Within HSE06 hybrid DFT, a B_Si center in ordered Ge1.5Si1.5N4 (#146) (on 1 of 6 sublattice sites) is found to have a calculated widest gap near the Fermi level of 4.177 eV, a calculated gap between filled and empty levels of 0.000 eV, a net spin moment of the cell of 1 μB and a largest spin moment on one atom of 0.123 μB. Within DFT-LDA, Te substituting for Cl in alpha-BeCl2 (Ibam) (12.5% Te) is found to have a calculated widest gap near the Fermi level of 3.759 eV and a calculated gap between filled and empty levels of 0.448 eV. Within HSE06@PBE, a C_N center (site 3 of 4) in alpha-Ge3N4 (on 1 of 16 sublattice sites) is found to have a calculated widest gap near the Fermi level of 1.964 eV, a calculated gap between filled and empty levels of 1.964 eV, a net spin moment of the cell of 1 μB and a largest spin moment on one atom of 0.249 μB. A K_Cs center in rocksalt CsF (on 1 of 16 sublattice sites) was studied in HSE06@PBE, where its calculated widest gap near the Fermi level equals 7.377 eV and its calculated gap between filled and empty levels equals 7.377 eV. When undoped CsF (rocksalt, Fm-3m) is measured, the band gap is 9.9 eV. Within HSE06@PBE, a neutral O_i center in rocksalt GaN (supercell size: 32 atoms) is found to have a calculated widest gap near the Fermi level of 1.732 eV and a calculated gap between filled and empty levels of 1.732 eV. Experimentally, undoped GaN (P63mc) has a band gap of 3.3 eV (298 K). A neutral V_Se center (next to 4 Cd) in Cd5Mg3Se2Te6 (#160) (supercell size: 48 atoms) was studied in HSE06@PBE, where its calculated widest gap near the Fermi level equals 1.809 eV and its calculated gap between filled and empty levels equals 1.809 eV. A Si_Sb center in AlAsGaSb (#160) (on 1 of 7 sublattice sites) was studied in SCAN, where its calculated widest gap near the Fermi level equals 0.521 eV and its calculated gap between filled and empty levels equals 0.000 eV. Within PBE0, a neutral V_Se center (site 1 of 5) in ordered Mg0.8Cd0.2Se (#8) (supercell size: 30 atoms) is found to have a calculated widest gap near the Fermi level of 3.214 eV and a calculated gap between filled and empty levels of 3.214 eV. WZ AlAs was studied in r2SCAN meta-GGA, where its calculated widest gap near the Fermi level equals 2.127 eV and its calculated gap between filled and empty levels equals 2.127 eV. Experiment gives AlAs (F-43m) a band gap of 2.2 eV (298 K). Within DFT (PBE), Cd6S3Se2Te (#8) is found to have a calculated widest gap near the Fermi level of 0.442 eV and a calculated gap between filled and empty levels of 0.442 eV. Within SCAN, Sb substituting for Ge (3-fold site) in SnGe2SeTe2 (P3m1) (1 in 8) (remark: doubtful: the k-points may have missed a band edge, or a crossing of bands) is found to have a calculated widest gap near the Fermi level of 0.500 eV. A P_Te center in CaTe2 (#205) (on 1 of 16 sublattice sites) was studied in DFT (PBE), where its calculated widest gap near the Fermi level equals 1.258 eV and its calculated gap between filled and empty levels equals 0.000 eV. A Ce_Si center (site 2 of 2) in ordered Ge0.5Si2.5N4 (#82) (on 1 of 10 sublattice sites) was studied in HSE06 hybrid DFT, where its calculated widest gap near the Fermi level equals 2.482 eV and its calculated gap between filled and empty levels equals 2.482 eV. A neutral V_Se center (next to 3 Cd and 1 Hg) in Cd4Hg2S3Se3 (#1) (supercell size: 24 atoms) was studied in HSE06@PBE, where its calculated widest gap near the Fermi level equals 1.741 eV and its calculated gap between filled and empty levels equals 1.741 eV. scheelite O4SrW (#88) was studied in LAK, where its calculated widest gap near the Fermi level equals 5.021 eV and its calculated gap between filled and empty levels equals 5.021 eV. Within HSE06@PBE, Al2O3 (#160) is found to have a calculated widest gap near the Fermi level of 5.959 eV and a calculated gap between filled and empty levels of 5.959 eV. When Al2O3 (sapphire, R-3c) is measured, the band gap is 9.25 eV. Within r2SCAN meta-GGA, a Tl_Cd center in AlCdInO4 (#74) (on 1 of 4 sublattice sites) is found to have a calculated widest gap near the Fermi level of 1.041 eV and a calculated gap between filled and empty levels of 0.000 eV. N8TiY7 (#42) (close dopant pair) was studied in optB88-vdW, where its calculated widest gap near the Fermi level equals 0.207 eV and its calculated gap between filled and empty levels equals 0.000 eV. Within HSEsol, a neutral Mo_Se center (next to 2 Mo and 1 W) in ordered W0.5Mo0.5Se2 (#51) (supercell size: 24 atoms) is found to have a calculated widest gap near the Fermi level of 0.895 eV, a calculated gap between filled and empty levels of 0.895 eV, a net spin moment of the cell of 2 μB and a largest spin moment on one atom of 2.104 μB. As measured, W0.5Mo0.5Se2 (monolayer, P63/mmc) has an optical gap of 1.65 eV (monolayer, 12 K, photoluminescence). A P_Se center (site 1 of 2) in Ga4SSe2Te (#156) (on 1 of 8 sublattice sites) was studied in PBE+D3(BJ) (remark: doubtful), where its calculated widest gap near the Fermi level equals 0.337 eV. AlBN2 (#156) was studied in r2SCAN meta-GGA, where its calculated widest gap near the Fermi level equals 4.248 eV and its calculated gap between filled and empty levels equals 4.248 eV. Within rSCAN, In5P4As (Cm) is found to have a calculated widest gap near the Fermi level of 0.673 eV and a calculated gap between filled and empty levels of 0.673 eV. A neutral V_S center in a sheet of S2Zr (in-plane strain εxx = εyy = -0.75%, 36 atoms per cell) was studied in DFT-LDA, where its calculated widest gap near the Fermi level equals 1.088 eV and its calculated gap between filled and empty levels equals 0.000 eV. Within DFT (PBEsol), a neutral In-on-Al antisite in InGa2AlO6 (R3) (40-atom cell) is found to have a calculated widest gap near the Fermi level of 2.524 eV and a calculated gap between filled and empty levels of 2.524 eV. A Si_B center (site 1 of 2) in As3B2Ga (#156) (on 1 of 8 sublattice sites) was studied in SCAN, where its calculated widest gap near the Fermi level equals 0.233 eV and its calculated gap between filled and empty levels equals 0.000 eV. A neutral Sc interstitial in ScInSi2O7 (C2) (33-atom cell) was studied in DFT (PBE), where its calculated widest gap near the Fermi level equals 2.022 eV and its calculated gap between filled and empty levels equals 0.325 eV. Within HSE06@PBE, NbO4Y (#13) is found to have a calculated widest gap near the Fermi level of 5.404 eV and a calculated gap between filled and empty levels of 5.404 eV. Experiment gives NbO4Y (monoclinic fergusonite, C2/c) a band gap of 4.55 eV (powder, UV-vis diffuse reflectance). Within HSE06@PBE, a neutral S vacancy in Zn2SSe (P-4m2) (32-atom cell) is found to have a calculated widest gap near the Fermi level of 2.715 eV and a calculated gap between filled and empty levels of 2.715 eV. A neutral V_S center in MgS4Sc2 thiospinel (supercell size: 28 atoms) was studied in DFT-LDA, where its calculated widest gap near the Fermi level equals 1.091 eV and its calculated gap between filled and empty levels equals 0.074 eV. As measured, undoped MgS4Sc2 (Fd-3m) has a band gap of 3.0 eV (powder, 300 K, optical). Within HSE06@PBE, Mo2SSeTe2 (P3m1) is found to have a calculated widest gap near the Fermi level of 0.943 eV and a calculated gap between filled and empty levels of 0.943 eV. Within LAK, a neutral As_Al center in AlAs2B (#115) (supercell size: 32 atoms) is found to have a calculated widest gap near the Fermi level of 0.474 eV and a calculated gap between filled and empty levels of 0.000 eV. A Hg_Al center (next to 4 P) in ordered AlP0.75As0.25 (#38) (-1.2% (001) epitaxial strain, dopant fraction 1/16) was studied in DFT (PBEsol), where its calculated widest gap near the Fermi level equals 1.015 eV and its calculated gap between filled and empty levels equals 0.000 eV.